Calculated properties

| compound | space group | system | measured | theory | remark | result |
|---|---|---|---|---|---|---|
| TaW<sub>3</sub>Mo<sub>2</sub> | Cmm2 | - | - | DFT (PBEsol) | - | lowest optical phonon frequency at Γ (imaginary shown as negative) 65.41 1/cm; e-ph coupling constant 0.268; electron MFP at 300 K 16.39 nm |
| LiCu3TiTe4 | P-43m | - | - | rev-vdW-DF2 | - | enthalpy of formation -0.43 eV/atom |
| Nb<sub>2</sub>Fe | I4/mcm | - | - | MACE-MPA-0 (machine-learned potential) | - | G<sub>H</sub> 55.49 GPa; E<sub>VRH</sub> 151.5 GPa; c<sub>11</sub> 268.4 GPa; c<sub>12</sub> 155.9 GPa; c<sub>13</sub> 142.9 GPa; c<sub>33</sub> 271.5 GPa |
| Ti<sub>2</sub>GeC | R3m | - | - | DFT (r2SCAN) | - | cell volume per atom 13.3 Å^3/atom |
| CsK<sub>2</sub>BiF<sub>6</sub> | R3 | at a pressure of 6 GPa | - | DFT (r2SCAN) | - | relative volume variation -17.89 % |
| Ca<sub>3</sub>La<sub>4</sub>O<sub>9</sub> | R32 | - | - | r2SCAN0 | - | calculated smallest direct gap 5.814 eV |
| chalcopyrite MgSiN<sub>2</sub> | - | at a pressure of 20 GPa | MgSiN2 (Pna21) at ambient pressure: thermal conductivity = 21.9 W/(m K) (ceramic), thermal conductivity = 23 W/(m K) (ceramic, 300 K), thermal conductivity = 23 W/(m K) (polycrystal, 300 K) | DFT (PBEsol) | - | lowest optical phonon frequency at Γ (imaginary shown as negative) 293.6 1/cm; Tr(κ<sub>L</sub>)/3 at 300 K 56.64 W/m·K; lattice thermal conductivity perpendicular to the c axis at 300 K 61.35 W/m·K; c-axis κ<sub>lat</sub> at 300 K 47.23 W/m·K; average κ<sub>L</sub> at 300 K (isotopically pure) 59.33 W/m·K |
| CoMn<sub>8</sub> | I4/mmm | - | - | DFT (PBEsol) | not the ground state; doubtful | cell volume per atom 10.3 Å^3/atom |
| Mg<sub>3</sub>Y<sub>3</sub>Zn<sub>2</sub>Al | P-62m | - | - | DFT-LDA | - | N(E) within ~0.2 eV of E<sub>F</sub> 0.606 states/eV per atom |
| Cu2ZnSiS2Te2 | C2 | +1.5% biaxial strain in the (001) plane, other dimensions held | - | DFT (r2SCAN) | - | lowest optical phonon frequency at Γ (imaginary shown as negative) 69.25 1/cm |
| Ta<sub>2</sub>Cu<sub>2</sub>Si<sub>2</sub>AsP | P4mm | lattice fixed to that of Zr<sub>2</sub>Cu<sub>2</sub>Si<sub>2</sub>AsP | - | AM05 | - | N(E) within ~0.2 eV of E<sub>F</sub> 0.409 states/eV per atom |
| Si | C2/m | at a pressure of 2 GPa | Si (diamond, Fd-3m) at ambient pressure: highest zone-centre phonon = 15.56 THz (Raman spectroscopy) | DFT (r2SCAN) | without LO-TO splitting | top zone-centre optical mode 554 1/cm |
| BaCaS2 | R-3m | - | - | hybrid DFT (HSE06) | - | calculated energy gap 3.09 eV |
| Pt<sub>2</sub>CuGa | I4/mmm | - | - | DFT (PBEsol) | - | enthalpy of formation -0.49 eV/atom |
| Sc4Se4TeS | C2/m | - | - | DFT (r2SCAN) | - | cell volume per atom 25.1 Å^3/atom |
| Pb<sub>3</sub>HgSe<sub>2</sub>Te<sub>2</sub> | R-3m | - | - | hybrid DFT (HSE06) | - | calculated energy gap 0.65 eV |